DFT results

Calculations on marcasite-type osmium diantimonide with r2SCAN meta-GGA yield a volume of 21.7 Å³ per atom. Experiment gives OsSb2 (Pnnm) a volume of 21.24 Å³/atom (298 K, diffraction). Calculations on monoclinic RbB18N18(N3) (space group Pm, #6) with r2SCAN meta-GGA yield a volume of 10.9 Å³ per atom. Calculations on orthorhombic calcium sulphate (CaSO4) (space group Pnma, #62) with r2SCAN+rVV10 yield a volume of 12.8 Å³ per atom. In the lab, CaSO4 (Cmcm) shows a volume of 12.71 Å³/atom (diffraction). With r2SCAN+rVV10, we obtain for trigonal NaPrGeTeS2 (space group P3m1, #156) a volume of 26.2 Å³ per atom. With r2SCAN+rVV10, we obtain for trigonal Y3Ag3Bi4 (space group P3m1, #156) (spin-unpolarized) a volume of 28.0 Å³ per atom. Calculations on monoclinic CdZnSb2 (space group P21/c, #14) with r2SCAN meta-GGA yield a volume of 26.8 Å³ per atom. With r2SCAN meta-GGA, we obtain for tetragonal Cu2MnGe (space group I4/mmm, #139) a volume of 13.2 Å³ per atom. With r2SCAN meta-GGA, we obtain for monoclinic calcium peroxide (CaO2) (space group C2/c, #15) a volume of 12.7 Å³ per atom. With r2SCAN+rVV10, we obtain for trigonal AgAlP2S6 (space group P-31c, #163) a volume of 20.3 Å³ per atom. With r2SCAN meta-GGA, we obtain for rutile stannic oxide a volume of 12.1 Å³ per atom. In the lab, it shows a volume of 11.91 Å³/atom (diffraction). Calculations on hexagonal Sc4ZrP5 (space group P63/mmc, #194) with GGA-PBEsol yield a volume of 18.0 Å³ per atom. With r2SCAN+rVV10, we obtain for rhombohedral Co2Ge3Te3 (space group R-3, #148) a volume of 20.5 Å³ per atom. Calculations on triclinic V2Mo2O11 (space group P-1, #2) with r2SCAN+U yield a volume of 13.4 Å³ per atom. Calculations on Sc4SiS2 (space group Cmcm) with r2SCAN meta-GGA yield a volume of 19.3 Å³ per atom. Calculations on tetragonal HfAu2 (space group I4/mmm, #139) with r2SCAN+rVV10 yield a volume of 18.1 Å³ per atom. With r2SCAN meta-GGA, we obtain for orthorhombic CaPtIr2O6 (space group Cmmm, #65) a volume of 11.8 Å³ per atom.